Computed values

- tetragonal HfVO4 (P-42_1m, no. 113), (100) slab, d_slab = 4.7 Å: WC net moment 0.17 μB per atom
- rhombohedral In2GaAlP4 (R3m, no. 160), neutral phosphorus vacancy (next to 1 Ga and 3 In), 32 atoms/cell: r2SCAN (remark: doubtful) net spin moment of the cell 0.443 μB, largest spin moment on one atom 0.041 μB
- In2AlNP2 (P3m1), (11-20) surface, 3.8 Å film: PET-OMat-S (machine-learned potential) surface energy 0.51 J/m²
- ilmenite-type ZnSnO3 (R-3, no. 148), (0001) slab, d_slab = 9.5 Å: PBE+D3 electron affinity 4.98 eV
- Y3InAs2Br6 (Fmmm): PBEsol volume 30.0 Å³ per atom
- TiNbO4, (100)-cut slab, thickness ≈ 10 Å, indexed as {110} in the underlying tetragonal cell, Se substituted for the outermost O: PBEsol+U net moment 0.08 μB per atom
- trigonal BeZn3S3Se (P3m1, no. 156), (11-20) slab, d_slab = 9.4 Å: PBE+D3(BJ) electron affinity 3.20 eV
- monoclinic HfSi7C8 (Pm, no. 6), neutral silicon vacancy (site 2 of 7), 32 atoms/cell: rVV10 (remark: doubtful: the cell, or its vacuum, may be too small for this result) theoretical widest gap near the Fermi level 1.462 eV, theoretical gap between filled and empty levels 1.462 eV
- monoclinic VSnS4 (P2/m, no. 10), ultrathin sheet, 2 monolayers: r2SCAN net moment 0.15 μB per atom
- monoclinic WSeS (C2/m, no. 12): TPSS theoretical band gap 0.88 eV [observed: WSeS (P3m1): optical gap 1.89 eV (film, 1 layer, 4 K, reflectance contrast and photoluminescence)]
- trigonal PbGeCTe (P3m1, no. 156), ultrathin sheet, 2 monolayers: rev-vdW-DF2 density of states within about 0.2 eV of the Fermi level 0.250 states/eV per atom
- half-Heusler NbFeSb, (110) slab, d_slab = 8.4 Å: r2SCAN (remark: doubtful: it includes the strain energy of another functional's geometry) surface energy 2.10 J/m²
- HfSnO4 (Cmmm): LDA theoretical band gap 2.42 eV
- W3MoS3Se5 (P3m1), P substituting for Se (site 4 of 5), 1 in 15: PBE+D3(BJ) (remark: doubtful) net spin moment of the cell 0.187 μB, largest spin moment on one atom 0.028 μB
- hexagonal ScRuP (P-62m, no. 189), neutral scandium-on-ruthenium antisite defect, 27-atom simulation cell, with respect to the elemental phases: LDA (remark: doubtful: it includes the strain energy of another functional's geometry) defect formation energy 0.39 eV
- MnBi (P63/mmc), (10-10) surface, 14.9 Å film: PBEsol work function 4.32 eV
- monoclinic AgCuAl2 (P2/m, no. 10), germanium atom occupying an aluminum lattice site (next to 2 Ag, 6 Al and 4 Cu), +2.4% biaxial strain in the (001) plane (indexed on the ordered cell), 25% Ge doping: PBE+D3(BJ) density of states within about 0.4 eV of the Fermi level 0.338 states/eV per atom
- monoclinic BaPSe3 (P2_1/c, no. 14), (010) slab, d_slab = 4.1 Å: PBEsol (remark: doubtful: it includes the strain energy of another functional's geometry) surface energy 0.43 J/m²
- rhombohedral CuAl3 (R-3m, no. 166), (010) slab, d_slab = 8.4 Å: PBE (remark: doubtful) density of states within about 0.2 eV of the Fermi level 0.347 states/eV per atom
- rhombohedral LuScNi2Sb2 (R3m, no. 160), neutral scandium-on-lutetium antisite defect, 24 atoms/cell: r2SCAN mean outward shift of the defect site's first shell of neighbours -0.040 Å, largest shift of a host atom 0.042 Å
- orthorhombic IrMoO5 (Amm2, no. 38), (010) slab, d_slab = 9.9 Å: PBE theoretical band gap 0.00 eV
- AlB2-type HfB2 (P6/mmm): PBEsol energy of formation -1.08 eV per atom [observed: formation enthalpy -80 kcal/mol (298 K)]
- CdInAlO4 (R3m), Ag substituting for Cd, 1 in 4: WC net spin moment of the cell 1 μB, largest spin moment on one atom 0.299 μB
- K2NiF4-type Ba2PbO4, (001) slab, d_slab = 19.9 Å: HSE06@PBE (remark: doubtful: the step to a band edge, which was taken from another method's bands, may not hold here) ionization potential 5.04 eV
- rhombohedral MgCdZn3S5 (R3m, no. 160), (11-20) slab, d_slab = 5.8 Å: WC ionization potential 6.09 eV
- cubic perovskite MgRbF3: PBE+D3 bulk modulus 65 GPa
- trigonal Ti2VS4Se2 (P3m1, no. 156), chlorine atom occupying a selenium lattice site (site 2 of 2), substitution level 1/8: PBE+D3(BJ) density of states within about 0.4 eV of the Fermi level 0.416 states/eV per atom, spin polarisation near the Fermi level 26.78 %, net spin moment of the cell 4.114 μB, largest spin moment on one atom 0.990 μB
- Zr3Si3N8 (R3), Ge substituting for N (next to 3 Zr), 1 in 16: PBE net spin moment of the cell 0.989 μB, largest spin moment on one atom 0.116 μB
- Mg2AgSn2 (I41/amd), (001) surface, 15.7 Å film: PBEsol density of states within about 0.2 eV of the Fermi level 0.388 states/eV per atom
- V2MoO8, ultrathin sheet: PBE (remark: doubtful) ionization potential 8.41 eV
- orthorhombic NaAlI4 (Pnma, no. 62), neutral iodine vacancy (site 1 of 3), 24 atoms/cell: r2SCAN net spin moment of the cell 1.002 μB, largest spin moment on one atom 0.202 μB
- Co2Si (Pnma), (100) surface, 9.6 Å film: r2SCAN (remark: doubtful: it includes the strain energy of another functional's geometry) surface energy 2.37 J/m²